monoclinic ordered ZnS0.25Se0.75 (Cm, monoclinic), neutral missing Se atom (v(Se)) (site 2 of 3), 32 atoms per supercell / r2SCAN meta-GGA / average displacement of first-nearest-neighbor atoms away from the defect site: -0.285 Å / maximum change in position of a host atom: 0.671 Å
Ag2HgGeTe4 (I-42m), (100) surface, 6.3 Å film / HSE12s / computed band gap: 1.56 eV
orthorhombic ZnGeAs2 (Ama2, orthorhombic) / DFT (PBEsol) / average volume per atom: 22.5 Å³ per atom [measured: ZnGeAs2 (I-42d): volume = 22.40 Å³/atom (diffraction)]
VPt4Pd2 (C2/m), (100) surface, 8.6 Å film / HSE06 hybrid DFT (remark: doubtful: it includes the strain energy of another functional's geometry) / γ_surf: 2.03 J/m2
hexagonal perovskite CsVCl3, (10-10) facet, 12.4 Å thick film / HISS (remark: not the ground state) / maximum site-projected spin moment: 2.658 μB
tetragonal Ca4MgAg (P4/mmm, tetragonal), In dopant on a Mg site (In(Mg)), 11.1% In-doped / HSE06 hybrid DFT / electronic DOS in a window of about ±0.4 eV centered on the Fermi energy: 0.711 states/eV per atom
tetragonal ZrPd7As2 (I4/mmm, tetragonal), (100) facet, 8.1 Å thick film / HSE06 hybrid DFT / electronic DOS in a window of about ±0.2 eV centered on the Fermi energy: 0.340 states/eV per atom
orthorhombic Ta2O5 (Cmmm, orthorhombic) / DFT-LDA / computed max. energy gap near EF: 2.068 eV / computed E_gap (HOMO-LUMO): 2.068 eV [measured: Ta2O5 (phase not stated): band gap = 4.2 eV (300 K)]
inverse Heusler Fe2CoSi, Ni dopant on a Co site (Ni(Co)), 1/8 substitution / DFT-LDA (remark: doubtful: it includes the strain energy of another functional's geometry) / ΔE_sub: 0.37 eV
Ag4Zn (C2/m), (001) surface, 9.0 Å film / HSE06 hybrid DFT (remark: doubtful) / electronic DOS in a window of about ±0.2 eV centered on the Fermi energy: 0.258 states/eV per atom
orthorhombic K2CuSb (Cmcm, orthorhombic) / r2SCAN meta-GGA / average volume per atom: 32.5 Å³ per atom
monoclinic AlVNb2O8 (Cm, monoclinic) / PET-OMat-S (machine-learned potential) / bulk elastic modulus: 163 GPa
La2PAs (P4/mmm), (110) surface, 12.1 Å film / HSE06 hybrid DFT (remark: doubtful: this k-mesh is coarse for a metal) / electron affinity: 3.76 eV
BaPdTe, (110)-oriented film, thickness ≈ 11 Å, indices referred to the ordered cell, Sr substituted for the outermost Ba / DFT-LDA / electron affinity: 3.10 eV
monoclinic Ti4PdS8 (C2/m, monoclinic) / r2SCAN meta-GGA / a-axis length: 11.80 Å / length of lattice vector b: 6.877 Å / c-axis lattice parameter: 8.288 Å
monoclinic TiVSn2S8 (P2/m, monoclinic), freestanding sheet, N = 2 layers / HSE06+D3(BJ) / maximum site-projected spin moment: 1.047 μB